DFT results

Calculations on La2Co3ZnGe4 (P-4m2) with r2SCAN meta-GGA yield a volume per atom of 17.7 Å3/atom.

Calculations on CoO₆PtSr₂ (P2₁/c, no. 14) with r²SCAN+U yield a volume per atom of 12.1 Å3/atom.

Calculations on Cm₂(C₂O₄)₃·6H₂O (P-1, no. 2) with r²SCAN+rVV10 yield a volume per atom of 9.9 Å3/atom.

Calculations on Fe₂Ge₄InY₄ (C2/m, no. 12) with r2SCAN meta-GGA yield a volume per atom of 20.4 Å3/atom.

With r2SCAN meta-GGA, we obtain for Al₂COY₆ (Fm-3m, no. 225) a volume per atom of 22.1 Å3/atom.

With r2SCAN meta-GGA, we obtain for Ga₄RhY (Pmma, no. 51) a volume per atom of 17.7 Å3/atom.

Calculations on BaZrSiO5 (C2/c) with r2SCAN meta-GGA yield a volume per atom of 14.4 Å3/atom.

Calculations on YSc2Ga6 (P6/mmm) with r2SCAN meta-GGA yield a volume per atom of 18.5 Å3/atom.

Calculations on Al₂As₃Cs₃ (P2₁/m, no. 11) with r²SCAN+rVV10 yield a volume per atom of 31.3 Å3/atom.

Experiment gives C3H12N12O2 (P-1) a volume of 9.03 Å³/atom (173 K, diffraction). With r²SCAN+rVV10, we obtain for C3H12N12O2 (P-1) a volume per atom of 8.6 Å3/atom.

With r2SCAN meta-GGA, we obtain for PuBrF2 (Cmcm) a volume per atom of 19.2 Å3/atom.

With r2SCAN meta-GGA, we obtain for CuMgTiZn (F-43m, no. 216) a volume per atom of 15.1 Å3/atom.

With r²SCAN+rVV10, we obtain for Ba₂S (P4₂/mnm, no. 136) a volume per atom of 42.9 Å3/atom.

Calculations on BCs₃F₆ (Cmc2₁, no. 36) with r2SCAN meta-GGA yield a volume per atom of 24.7 Å3/atom.

With r²SCAN+rVV10, we obtain for Ga₂Sb₄Sr₃ (C2/c, no. 15) a volume per atom of 32.3 Å3/atom.

Calculations on Cl₇CsGe₂Rb₂ (C2/m, no. 12) with r²SCAN+rVV10 yield a volume per atom of 30.9 Å3/atom.

With r2SCAN meta-GGA, we obtain for AuSn₂Zr₆ (P-62m, no. 189) a volume per atom of 22.5 Å3/atom.

With r²SCAN+rVV10, we obtain for MoPdRb₂S₄ (Fddd, no. 70) a volume per atom of 26.9 Å3/atom.

Calculations on Hg₂MgRb₂Se₄ (C2/m, no. 12) with r²SCAN+rVV10 yield a volume per atom of 28.5 Å3/atom.

Calculations on PtTeI2 (P21/m) with r²SCAN+rVV10 yield a volume per atom of 30.5 Å3/atom.

In the lab, CoSnTi (F-43m) shows a volume of 17.97 Å³/atom (diffraction). With r2SCAN meta-GGA, we obtain for CoSnTi (Pnma, no. 62) a volume per atom of 16.6 Å3/atom.

With r2SCAN meta-GGA, we obtain for CuPtGaO4 (Imma) a volume per atom of 11.0 Å3/atom.

Calculations on PmPuRb₂Te₄ (P2/m, no. 10) with r²SCAN+rVV10 yield a volume per atom of 38.5 Å3/atom.

With r2SCAN meta-GGA, we obtain for Nb2Zn3Ga3 (Pmmm) a volume per atom of 15.1 Å3/atom.

With r²SCAN+rVV10, we obtain for Ag2Br13 (P-1) a volume per atom of 29.3 Å3/atom.

With r2SCAN meta-GGA, we obtain for CuFeRh (I4mm, no. 107) a volume per atom of 12.7 Å3/atom.

With r2SCAN meta-GGA, we obtain for GeNiY (Imm2, no. 44) a volume per atom of 17.7 Å3/atom.

With r2SCAN meta-GGA, we obtain for SrPd3Al2 (Cmcm) a volume per atom of 19.5 Å3/atom.

Calculations on AlCr₄Ti (F-43m, no. 216) with r2SCAN meta-GGA yield a volume per atom of 12.9 Å3/atom.

Calculations on Au₂Mg₅ (C2/c, no. 15) with r2SCAN meta-GGA yield a volume per atom of 20.2 Å3/atom.

Calculations on Sc(Se2O6)(SeO3) (Cc) with r2SCAN meta-GGA yield a volume per atom of 14.9 Å3/atom.

Calculations on IrRhTe₄ (P2/m, no. 10) with r²SCAN+rVV10 yield a volume per atom of 24.2 Å3/atom.